Computed values

Task: estimate the DFT (r2SCAN) result for a (0001)-oriented surface of N2Zr3 [R-3c, #167] (7.8 Å thick film).
Answer: work function φ 4.45 eV

Task: estimate the PBEsol+DMFT result for La substituting for Mo in Mo3Ir [Pm-3n] (1 in 24).
Answer: largest screened d-shell local moment in the paramagnetic phase 0.152 μ_B and max. instantaneous d moment 1.784 μ_B

Q: What does hybrid DFT (HSE06) give for MgO3Zn2 [I4/mmm, #139]?
A: The theoretical width of the largest electronic gap close to EF is 3.354 eV and the theoretical electronic gap between occupied and empty levels is 3.354 eV.
When MgO3Zn2 (alloy, P63mc) is measured, the band gap is 3.99 eV (film, optical transmission).

Task: estimate the hybrid DFT (HSE06) result for neutral oxygen at an interstitial site in Cd5HgSe4Te2 [P3m1, #156] (36-atom supercell, referenced to the pure elements) (remark: doubtful: it includes the strain energy of another functional's geometry).
Answer: E_f 0.16 eV

Task: estimate the DFT (r2SCAN) result for a neutral Na vacancy in Na4TcO5 [I4] (30-atom cell, from the pure elements).
Answer: E_f 1.71 eV

Task: estimate the BEEF-vdW result for a (0001)-oriented surface of Co4Fe [R-3m, #166] (4.0 Å thick film) (remark: doubtful: it includes the strain energy of another functional's geometry).
Answer: surface energy per unit area 2.57 J m-2

Task: estimate the DFT (PBEsol) result for a neutral vacant aluminum site (site 7 of 7) in Al7As3InP5 [Cm, #8] (32-atom simulation cell) (remark: doubtful: the cell, or its vacuum, may be too small for this result).
Answer: largest single-site spin moment (m_max) 0.182 μ_B

Task: estimate the rev-vdW-DF2 result for LuCuAs2 [P4/nmm].
Answer: density of states N(E) averaged over approximately EF ± 0.2 eV 0.210 states/eV per atom

Q: What does hybrid DFT (HSE06) give for Zn6AgTi7O21 [P1] (middle pair)?
A: The theoretical width of the largest electronic gap close to EF is 2.349 eV, the theoretical electronic gap between occupied and empty levels is 1.310 eV, the total magnetic moment per cell is 2 μ_B and the largest single-site spin moment (m_max) is 0.769 μ_B.

Task: estimate the hybrid DFT (HSE06) result for B2BiKO6 [P-1, #2].
Answer: atomic volume 13.5 Å³/atom

Task: estimate the DFT (r2SCAN) result for a germanium dopant on a silicon site in Mg3O8Si2Zn [P-3m1, #164] (substitution level 1/6).
Answer: lattice parameter a 5.939 Å, lattice parameter c 4.807 Å, ⟨dNN⟩ (dopant site, 4-fold coordination) 1.771 Å and relative change in volume per atom 0.873 %

Task: estimate the hybrid DFT (HSE06) result for P substituting for C in La2Ru2CGe2 [C2/m] (1 in 4).
Answer: density of states N(E) averaged over approximately EF ± 0.4 eV 0.361 states/eV per atom

Task: estimate the DFT-LDA result for the (001) surface of MoSi2 [Pnma] (16.7 Å film).
Answer: density of states N(E) averaged over approximately EF ± 0.2 eV 0.194 states/eV per atom

Task: estimate the DFT (r2SCAN) result for the (11-20) surface of Co3Pt3Ni [R3m] (6.6 Å film).
Answer: magnetization M 1.18 μB/atom

Q: What does r2SCAN+SOC give for Hf4Rh3Ru [I4/mmm, #139] (remark: doubtful: it includes the strain energy of another functional's geometry)?
A: The ΔHf is -0.87 eV per atom.

Q: What does DFT (r2SCAN) give for a cadmium dopant on a copper site in CuMoO4-III [P-1, #2] (substitution level 1/4) (remark: not the ground state)?
A: The total magnetic moment per cell is 3 μ_B and the largest single-site spin moment (m_max) is 0.689 μ_B.